First-principles data

formula, space group, system, method, remark, result, measured
B2 ruthenium monoaluminide, Pm3̄m, -2.4% strain applied along the [001] axis, r2SCAN, -, density of states within about 0.2 eV of the Fermi level 0.752 states/eV per atom; mean Fermi velocity 5.779 10⁵ m/s, -
rock-salt yttrium monoselenide, Fm3̄m, -, PBEsol, -, volume 23.0 Å³/atom, volume 23.19 Å³/atom (diffraction)
La₂O₂Se (lanthanum oxyselenide), P3̄m1, "(101̄0) biaxial strain, ε∥ = +1%, ε⊥ = 0", PBEsol, -, mean distance to the nearest neighbour 2.542 Å; shortest distance from Se to its first shell of neighbours 3.121 Å; longest distance from Se to its first shell of neighbours 3.133 Å, -
Mo4GaSe8, F-43m, -, PBEsol, -, lattice constant a 10.12 Å; density 6.957 g/cm³; mean distance to the nearest neighbour 2.438 Å; shortest distance from Ga to its first shell of neighbours 2.411 Å; longest distance from Ga to its first shell of neighbours 2.411 Å, "a = 10.161 Å (100 K, diffraction)"
RuCo₃Si₄, R3, -, optB88-vdW, -, density of states within about 0.2 eV of the Fermi level 0.599 states/eV per atom; spin polarisation near the Fermi level -35.71 %; largest spin moment on one atom 0.244 μB, -
monoclinic indium(II) selenide, -, -, PBEsol+D3, -, lowest optical phonon at the zone centre (negative if imaginary) 42.52 cm⁻¹, -
Co₂Cu₂Ag, R3m, -, LDA, doubtful: it includes the strain energy of another functional's geometry, formation energy 0.34 eV/atom, -
Ga₈Pd₇Co₈Hf₆, R3m, -, PBE, -, lattice constant a 8.639 Å; lattice constant c 21.16 Å, -
Sn₂NiCo, Pmc2₁, at the lattice parameters of CoNiGe₂, PBEsol, -, density of states within about 0.2 eV of the Fermi level 0.336 states/eV per atom, -
V3CB2, Amm2, -, PET-OMAD-S (machine-learned potential), -, formation energy -0.37 eV/atom, -
ceria (cerium(IV) oxide), Fm3̄m, "+4.5% shear, axes [110] and [001]", r2SCAN, -, energy relative to the unstrained cell 4.760 meV/atom; shear stress 2.521 GPa, -
MoNbN₂, P3̄m1, "biaxial ε∥ = +2%, (0001) plane", PBEsol, -, "density of states within about 0.2 eV of the Fermi level 0.403 states/eV per atom; mean Fermi velocity 5.759 10⁵ m/s; energy relative to the unstrained cell 16.46 meV/atom; mean in-plane stress, positive in tension 12.97 GPa", -
ordered Sc₀.₈₇₅Al₀.₁₂₅N, Fmm2, -, r2SCAN, -, mean electron effective mass 0.46 m_e, -
Ca₃GeS, Imma, -3% strain applied along the [010] axis, LDA, -, volume 26.6 Å³/atom, -
Ga₄NPAs₂, Amm2, "Imm2-ordered, unlike-pair fraction 50%", PET-OMat-S (machine-learned potential), -, energy relative to the Amm2 order -0.383 meV/atom, -
Mg3Zn2O5, R-3m, "-4.5% biaxial strain in the (0001) plane, other dimensions held", LDA, -, mean electron effective mass 0.34 m_e, -
As₃Sb, Pm, -, r2SCAN, doubtful: it relaxed to a cell whose proportions differ from the given one's by over 8%, volume 25.4 Å³/atom, -
PtHfS₂Se₂, P3m1, "+2% uniaxial deformation along [11̄00], cell otherwise fixed", PBE+D3(BJ), -, "hole mass (harmonic mean over directions) 1.024 m_e; energy relative to the unstrained cell 3.679 meV/atom; uniaxial stress, positive in tension 2.779 GPa", -
PbSe, P63/mmc, -, LDA, -, density of states within about 0.2 eV of the Fermi level 0.042 states/eV per atom, -
ordered KTa₀.₅Nb₀.₅O₃, P4mm, "biaxial ε∥ = +2%, (001) plane", PBE, -, strain normal to the (001) plane -1.924 %, -
cubic lead titanium oxide, Pm3̄m, optimization started from an orthorhombic Pmmm cell, PBE, -, energy relative to the P4mm structure 43.78 meV/atom, -
TiZn2Ge, P4/mmm, -, PBEsol, -, density 7.214 g/cm³; mean distance to the nearest neighbour 2.682 Å; lattice constant a 3.793 Å; lattice constant c 4.020 Å; mean distance from the Ti site to its 12 nearest neighbours 2.736 Å, -
AlB₃N₄, Imm2, -, PET-MAD-S 1.6 (machine-learned potential), doubtful: it includes the strain energy of another functional's geometry, formation energy -0.98 eV/atom, -
TiSi, Cmmm, -, PBEsol, without LO-TO splitting, highest zone-center phonon frequency 363 cm-1, -
Sc4PO4Cl, C2/m, -, SevenNet-l3i5 (machine-learned potential), -, lowest optical phonon at the zone centre (negative if imaginary) 47.07 cm⁻¹, -
CoCu2, I4/mmm, -, PBEsol, -, volume 11.0 Å³/atom, -
Cd₂AsBr, -, "nanosheet, +2.4% in-plane uniaxial strain perpendicular to the shortest lattice vector", r2SCAN, doubtful, electron affinity 4.43 eV, -
CsCl-type HgLi, Pm3̄m, -, PBE, -, lattice constant a 3.337 Å; density 9.276 g/cm³; mean distance to the nearest neighbour 2.890 Å, "a = 3.29 Å (CsCl type, 298 K)"
ordered Hf₀.₄Zr₀.₄Ti₀.₂N, R3̄m, -, WC, "doubtful: the k-mesh, or the interpolation on it, may be too coarse", density of states within about 0.2 eV of the Fermi level 0.354 states/eV per atom, -
Sc2InGaSe6, R3, "+3% biaxial strain in the (0001) plane, other dimensions held", HSE06, -, calculated smallest direct gap 1.399 eV, -
ordered MoS₀.₅Se₁.₅, P3̄m1, -, r2SCAN+D3(BJ), -, lattice constant a 3.268 Å; lattice constant c 25.68 Å; density 6.446 g/cm³; mean distance to the nearest neighbour 2.486 Å; shortest distance from Mo to its first shell of neighbours 2.416 Å; longest distance from Mo to its first shell of neighbours 2.526 Å, -
W3Ag, P2/m, +1% biaxial strain in the (001) plane, PBE, -, longest distance from Ag to its first shell of neighbours 3.237 Å; strain normal to the (001) plane -1.212 %, -